First-principles data

Formula  Symmetry  experiment  Functional  Remark  Result
KRbAsOF5  Imm2  -  PBEsol  -  one-third of the trace of the high-frequency dielectric tensor 2.128; long-wavelength index of refraction (isotropic average) 1.459
MgLi2SiSe3S  Cm  -  PBEsol  -  one-third of the trace of the high-frequency dielectric tensor 4.920; long-wavelength index of refraction (isotropic average) 2.218
PdPtF8  Imm2  -  PBEsol  doubtful  one-third of the trace of the high-frequency dielectric tensor 6.477; long-wavelength index of refraction (isotropic average) 2.545
CaZrNb2O8  I-4m2  -  PBEsol  -  one-third of the trace of the high-frequency dielectric tensor 4.457; long-wavelength index of refraction (isotropic average) 2.111; optical anisotropy Δn (ne − no) 0.196
K2TeI4  I4/mmm  -  PBEsol  -  one-third of the trace of the high-frequency dielectric tensor 4.546; long-wavelength index of refraction (isotropic average) 2.132
Cu2ZnBr4  I-42m  -  EV93  -  one-third of the trace of the high-frequency dielectric tensor 4.029; long-wavelength index of refraction (isotropic average) 2.007
Ca6S2OCl6  P-31m  -  GAM  -  one-third of the trace of the high-frequency dielectric tensor 3.178; long-wavelength index of refraction (isotropic average) 1.783; optical anisotropy Δn (ne − no) -0.113
Cs2CaZn2SeS3  Cm  -  PBEsol  -  one-third of the trace of the high-frequency dielectric tensor 4.914; long-wavelength index of refraction (isotropic average) 2.217
Sn2SiGeN4  Cm  -  r²SCAN  -  one-third of the trace of the high-frequency dielectric tensor 8.895; long-wavelength index of refraction (isotropic average) 2.982
YRhZn3Cd  R3m  -  PBEsol  doubtful  one-third of the trace of the high-frequency dielectric tensor 31.90; long-wavelength index of refraction (isotropic average) 5.648
SrPbZr3O8  Cm  -  PBEsol  -  one-third of the trace of the high-frequency dielectric tensor 4.501; long-wavelength index of refraction (isotropic average) 2.122
Mg4ZnCdO6  C2  -  PBEsol  -  one-third of the trace of the high-frequency dielectric tensor 4.001; long-wavelength index of refraction (isotropic average) 2.000
Hf2SnSiO8  Imm2  -  PBEsol  -  one-third of the trace of the high-frequency dielectric tensor 4.519; long-wavelength index of refraction (isotropic average) 2.126
Sr2SbBr  I41/amd  -  SOGGA  doubtful  one-third of the trace of the high-frequency dielectric tensor 7.863; long-wavelength index of refraction (isotropic average) 2.804
La4N2SSe2  C2/m  -  PBEsol  doubtful  one-third of the trace of the high-frequency dielectric tensor 8.132; long-wavelength index of refraction (isotropic average) 2.852
Sc2AlIn3N6  P31m  -  PBEsol  -  one-third of the trace of the high-frequency dielectric tensor 6.659; long-wavelength index of refraction (isotropic average) 2.580
Cs2Cd2OSe2  C2/m  -  EV93  -  one-third of the trace of the high-frequency dielectric tensor 4.516; long-wavelength index of refraction (isotropic average) 2.125
Cd4SeS3  P-43m  CdSe0.25S0.75 (alloy, P63mc): refractive index 2.32 (film, transmission)  PBEsol  doubtful  one-third of the trace of the high-frequency dielectric tensor 7.256; long-wavelength index of refraction (isotropic average) 2.694
BaSr2Te2S  C2/c  -  PBEsol  -  one-third of the trace of the high-frequency dielectric tensor 5.865; long-wavelength index of refraction (isotropic average) 2.422
Sc2AsPO6  R3m  -  PBEsol  -  one-third of the trace of the high-frequency dielectric tensor 3.962; long-wavelength index of refraction (isotropic average) 1.990; optical anisotropy Δn (ne − no) -0.139
BaSrHfZrO6  F-43m  -  PBEsol  -  one-third of the trace of the high-frequency dielectric tensor 4.683; long-wavelength index of refraction (isotropic average) 2.164; optical anisotropy Δn (ne − no) 0.000
HgB2SnO6  R-3  -  PBEsol  -  one-third of the trace of the high-frequency dielectric tensor 4.137; long-wavelength index of refraction (isotropic average) 2.034
Zn4TeSSe2  Pm  -  PBEsol  doubtful  one-third of the trace of the high-frequency dielectric tensor 7.558; long-wavelength index of refraction (isotropic average) 2.749
InGa5P6  Pmm2  -  PBEsol  -  one-third of the trace of the high-frequency dielectric tensor 10.82; long-wavelength index of refraction (isotropic average) 3.289
Sc2TaNbO8  I-4  -  AK13  -  one-third of the trace of the high-frequency dielectric tensor 5.149; long-wavelength index of refraction (isotropic average) 2.269; optical anisotropy Δn (ne − no) -0.120
BeCd3SeTe3  Cm  -  PBEsol  doubtful  one-third of the trace of the high-frequency dielectric tensor 8.283; long-wavelength index of refraction (isotropic average) 2.878
ScGaIn2N4  Pm  -  r²SCAN  -  one-third of the trace of the high-frequency dielectric tensor 6.417; long-wavelength index of refraction (isotropic average) 2.533
Cd2Si2As3P  C2  -  PBEsol  doubtful  one-third of the trace of the high-frequency dielectric tensor 12.97; long-wavelength index of refraction (isotropic average) 3.601
Cs2PbBr4  C2/m  -  PBEsol  doubtful  one-third of the trace of the high-frequency dielectric tensor 3.749; long-wavelength index of refraction (isotropic average) 1.936
SnSi3O8  P3m1  -  EV93  -  one-third of the trace of the high-frequency dielectric tensor 2.116; long-wavelength index of refraction (isotropic average) 1.455; optical anisotropy Δn (ne − no) 0.026
KRb3Li4Te4  I4mm  -  PBEsol  -  one-third of the trace of the high-frequency dielectric tensor 4.594; long-wavelength index of refraction (isotropic average) 2.143; optical anisotropy Δn (ne − no) -0.089
MgZn3Ge2O8  R-3m  -  GAM  -  one-third of the trace of the high-frequency dielectric tensor 3.903; long-wavelength index of refraction (isotropic average) 1.976